First-principles data

## ZrMgSc$_{2}$As$_{4}$ (space group #139)
DFT (r2SCAN) results
calculated E$_{g}$: 0.00 eV

## K2Sn2O3 (space group R32)
hybrid DFT (HSE06) results
calculated E$_{g}$: 1.67 eV

## V$_{12}$O$_{13}$ (space group #2)
hybrid DFT (HSE06) results
calculated E$_{g}$: 1.19 eV

## CdO (space group F-43m)
hybrid DFT (HSE06) results
calculated E$_{g}$: 0.99 eV
lab value: CdO (Fm-3m): optical gap 2.3 eV (undoped)

## Ir$_{3}$TbB$_{2}$ (space group #191)
DFT (r2SCAN) results
remark: 4f levels left out
calculated E$_{g}$: 0.00 eV

## MgCu$_{2}$GeSe$_{4}$ (space group #82)
HSE06 with spin-orbit coupling results
calculated E$_{g}$: 1.20 eV

## AlCuF$_{6}$ (space group #12)
r2SCAN+rVV10 results
calculated E$_{g}$: 1.39 eV

## Mg$_{3}$SnO$_{10}$P$_{2}$ (space group #14)
hybrid DFT (HSE06) results
calculated E$_{g}$: 5.62 eV

## Sn$_{3}$LiNa$_{2}$N$_{3}$ (space group #36)
hybrid DFT (HSE06) results
calculated E$_{g}$: 1.87 eV

## Ga3Si6N11 (space group P-62m)
DFT (r2SCAN) results
calculated E$_{g}$: 3.07 eV

## SnSe (space group #44)
hybrid DFT (HSE06) results
calculated E$_{g}$: 0.00 eV
lab value: SnSe (orthorhombic Pnma layered): band gap 0.83 eV (295 K, near-infrared absorption spectroscopy)

## CdMgTe$_{2}$ (space group #65)
DD-r2SCANH with spin-orbit coupling results
calculated E$_{g}$: 2.63 eV

## InLiOF$_{2}$ (space group #62)
HSE06 with spin-orbit coupling results
calculated E$_{g}$: 4.62 eV

## monoclinic Ba2CF12LiO3RbTh4 (space group C2/m, No. 12)
hybrid DFT (HSE06) results
calculated E$_{g}$: 2.96 eV

## Sc3C2Cl (space group P63/mmc)
DFT (r2SCAN) results
calculated E$_{g}$: 0.80 eV

## Sn$_{3}$HfO$_{8}$ (space group #47)
DFT (r2SCAN) results
calculated E$_{g}$: 2.37 eV

## Cd$_{7}$MoAs$_{16}$ (space group #23)
hybrid DFT (HSE06) results
calculated E$_{g}$: 0.57 eV

## Co$_{4}$La$_{3}$Si$_{3}$BI (space group #44)
DFT (r2SCAN) results
calculated E$_{g}$: 0.00 eV

## Cs$_{2}$K$_{2}$Ge$_{3}$Ta$_{2}$SiO$_{15}$ (space group #1)
hybrid DFT (HSE06) results
calculated E$_{g}$: 5.25 eV

## InAgBa$_{2}$Te$_{4}$ (space group #121)
DD-RSH-CAM with spin-orbit coupling results
calculated E$_{g}$: 1.58 eV

## TcTa$_{4}$Y$_{11}$O$_{28}$ (space group #1)
hybrid DFT (HSE06) results
calculated E$_{g}$: 2.96 eV

## FrRb$_{11}$O$_{11}$C$_{12}$N$_{12}$S (space group #1)
r2SCANh results
calculated E$_{g}$: 5.57 eV

## TaLu$_{3}$O$_{7}$ (space group #1)
hybrid DFT (HSE06) results
calculated E$_{g}$: 5.11 eV

## CaCu7O12 (space group Im-3)
DFT (r2SCAN) results
calculated E$_{g}$: 0.00 eV

## Rb6Cu3MnTa2Se4S8 (space group Fddd)
hybrid DFT (HSE06) results
calculated E$_{g}$: 1.29 eV

## TiAu$_{2}$K$_{2}$Te$_{4}$ (space group #23)
hybrid DFT (HSE06) results
calculated E$_{g}$: 1.36 eV

## PbCl2-type SrF$_{2}$
hybrid DFT (HSE06) results
calculated E$_{g}$: 9.42 eV

## AlScCa$_{2}$O$_{5}$ (space group #62)
hybrid DFT (HSE06) results
calculated E$_{g}$: 5.20 eV

## Co2HfSi (space group Pnma)
DFT (r2SCAN) results
calculated E$_{g}$: 0.00 eV

## Ni$_{2}$BaP$_{4}$ (space group #70)
DFT (r2SCAN) results
calculated E$_{g}$: 0.00 eV

## Cs3Y2I9 (space group R-3c)
hybrid DFT (HSE06) results
calculated E$_{g}$: 3.91 eV

## Sn$_{8}$CuSrBa$_{6}$O$_{24}$ (space group #38)
r2SCANh results
calculated E$_{g}$: 2.26 eV